Simulation summary

crystal & space group & system & lab value & method & remark & result \\
\hline
Sr$_{3}$Mg$_{2}$Ag$_{2}$P$_{4}$ & P$\bar{3}$m1 & - & - & DFT-r2SCAN & - & orientationally averaged effective hole mass (harmonic average) 0.168 m_0; Hill shear modulus 42.15 GPa; Hill-averaged Young's modulus 102.8 GPa; C$_{11}$ 132.6 GPa; C$_{12}$ 41.85 GPa \\
MgBeSe2 & I-42d & - & - & PET-OMat-S (machine-learned potential) & - & ΔH$_{f}$ -0.99 eV atom⁻¹ \\
MgPbZn$_{2}$Te$_{4}$ & Amm2 & on the lattice of MgCdZn2Te4 & - & DFT-HSE06 & - & theoretical VBM–CBM gap 0.84 eV \\
Cu$_{5}$Si & C2/m & - & - & DFT-r2SCAN & - & ΔH$_{f}$ -0.04 eV atom⁻¹ \\
ZrTiZnGa & I$\bar{4}$m2 & -2.4% biaxial strain in the (001) plane & - & v2-sregTM & - & electronic density of states near the Fermi level (within about 0.2 eV) 0.780 states/eV per atom; mean carrier speed at the Fermi energy 3.512 10⁵ m/s \\
NiSe$_{5}$SF$_{2}$ & P1 & - & - & r2SCAN+rVV10 & - & b 7.029 Å; unit cell dimension c 7.105 Å; D$_{calc}$ 4.596 g cm⁻³; average nearest-neighbor distance ⟨d$_{NN}$⟩ 2.095 Å \\
Zr$_{4}$Rh$_{4}$SbAs$_{3}$ & P$\bar{4}$3m & -0.75% uniaxial strain along [001] & - & DFT-HSE06 & - & theoretical VBM–CBM gap 1.58 eV \\
Mg$_{2}$AgAu$_{3}$Zn$_{10}$ & Cm & - & - & DFT-r2SCAN & - & ΔH$_{f}$ -0.16 eV atom⁻¹ \\
Ta$_{4}$VPd & Amm2 & +1% uniaxial strain along [100] & - & SOGGA & - & theoretical VBM–CBM gap 0.00 eV \\
cubic perovskite PbZrO$_{3}$ & - & - & - & DFT-HSE06 & - & ΔH$_{f}$ -2.54 eV atom⁻¹ \\
Hf$_{4}$FeCuP$_{2}$ & Pm & +1% uniaxial strain along [001] & - & DFT-r2SCAN & - & electronic density of states near the Fermi level (within about 0.2 eV) 0.566 states/eV per atom; elastic strain energy 0.898 meV/atom; σ (uniaxial, tension positive) 1.909 GPa \\
Hg$_{6}$TeS$_{3}$Se$_{2}$ & - & free-standing 2D crystal, +1.6% biaxial strain in its plane & - & DFT (LDA) & doubtful & electron affinity 5.25 eV \\
cotunnite-type SnCl2 & Pnma & - & band gap = 3.9 eV (300 K, diffuse reflectance) & r2SCAN+rVV10 & - & theoretical minimum direct band gap 2.945 eV \\
Ta$_{3}$Cr$_{2}$Mo$_{4}$ & P$\bar{3}$m1 & +1.5% uniaxial strain along [1-100] & - & DFT-r2SCAN & - & a 4.492 Å; unit cell dimension c 8.077 Å; D$_{calc}$ 12.25 g cm⁻³; average nearest-neighbor distance ⟨d$_{NN}$⟩ 2.654 Å; minimum distance from Ta to its nearest neighbors 2.674 Å; maximum first-shell Ta–neighbour separation r$_{max}$ 2.776 Å \\
Ca$_{3}$Sc$_{2}$Cr$_{2}$As$_{2}$O$_{5}$ & I4/mmm & - & - & SevenNet-l3i5 (machine-learned potential) & - & lowest zone-center optical phonon frequency (negative if imaginary) -128.4 cm^-1 \\
Co$_{2}$Ge & Pnma & +1.6% uniaxial strain along [010] & - & DFT-PBEsol & - & electronic density of states near the Fermi level (within about 0.4 eV) 1.068 states/eV per atom; electron spin polarization in an energy window around E$_{F}$ -26.80 %; elastic strain energy 1.871 meV/atom; σ (uniaxial, tension positive) 3.682 GPa \\
CBrAs & R3m & -1% biaxial strain in the (0001) plane & - & TASK & - & orientationally averaged effective hole mass (harmonic average) 1.578 m_0 \\
PtPd$_{2}$Au & P4/mmm & +3% biaxial strain in the (001) plane & - & r2SCAN+SOC & doubtful & elastic strain energy 10.36 meV/atom \\
EuPd3B & Pm-3m & - & - & PBEsol+SOC & - & magnetic moment per atom 1.33 μB/atom \\
SnGeSi$_{4}$N$_{8}$ & I$\bar{4}$ & - & - & DFT-PBEsol & without LO-TO splitting & highest phonon wavenumber at q = 0 (without LO–TO splitting) 950 cm^-1 \\
Li$_{3}$Ag$_{2}$Cu & Amm2 & -1% biaxial strain in the (001) plane & - & r2SCAN+rVV10 & - & electronic density of states near the Fermi level (within about 0.2 eV) 0.298 states/eV per atom; elastic strain energy 0.950 meV/atom; direction-averaged in-plane stress σ$_{ip}$ (positive for tension) -0.904 GPa \\
Hf$_{2}$NiSi$_{2}$ & C2/m & +2.4% biaxial strain in the (001) plane & - & DFT-HSE06 & - & cell volume per atom 15.9 Å3/atom \\
AgCuCl$_{6}$ & R$\bar{3}$ & at 3 GPa & - & GFN1-xTB (tight binding) & - & cell volume per atom 20.3 Å3/atom \\
Ca$_{3}$GeO$_{5}$ & I4/mcm & - & - & DFT-r2SCAN & - & theoretical VBM–CBM gap 3.46 eV \\
Cd2Hg3Te5 & I-4m2 & - & - & WC & - & cell volume per atom 35.3 Å3/atom \\
TiNAt & Pmmn & - & - & vdW-DF2 & - & lowest zone-center optical phonon frequency (negative if imaginary) 36.13 cm^-1 \\
alpha-PbO2-type SnO$_{2}$ & Pbcn & +1.2% uniaxial strain along [001] & unstrained SnO2 (P42/mnm): refractive index = 2.1 & LAK & - & strong optical absorption onset E$_{onset}$ at 10 μm⁻¹ 4.477 eV; reflectance at 589 nm 10.77 %; n at 589 nm 1.977; extinction coefficient k at 589 nm 0.000; n at 193 nm 2.170; extinction coefficient k at 193 nm 0.449 \\
C18H16Se2 & P21/c & - & - & r2SCAN+D3(BJ) & - & D$_{calc}$ 1.754 g cm⁻³; average nearest-neighbor distance ⟨d$_{NN}$⟩ 1.199 Å; a 12.13 Å; b 8.148 Å; unit cell dimension c 7.842 Å; β angle of the conventional unit cell 107.5 degrees \\
CrIr$_{2}$Ni & I$\bar{4}$m2 & - & - & DFT-r2SCAN & - & theoretical VBM–CBM gap 0.00 eV \\
MgFeC$_{2}$O$_{6}$ & R$\bar{3}$ & - & - & MACE-MPA-0 (machine-learned potential) & - & Hill shear modulus 46.08 GPa; Hill-averaged Young's modulus 120.9 GPa; C$_{11}$ 207.0 GPa; C$_{12}$ 95.35 GPa; C$_{13}$ 60.44 GPa; C$_{33}$ 144.8 GPa \\
γ-MgH2 & Pbcn & +1.6% uniaxial strain along [010], other dimensions held & - & TM & - & orientationally averaged effective hole mass (harmonic average) 1.209 m_0; elastic strain energy 0.478 meV/atom; σ (uniaxial, tension positive) 1.351 GPa \\
CsTlF$_{2}$ & Amm2 & - & - & optB88-vdW & doubtful: it relaxed to a cell whose proportions differ from the given one's by over 8% & ΔH$_{f}$ -2.45 eV atom⁻¹ \\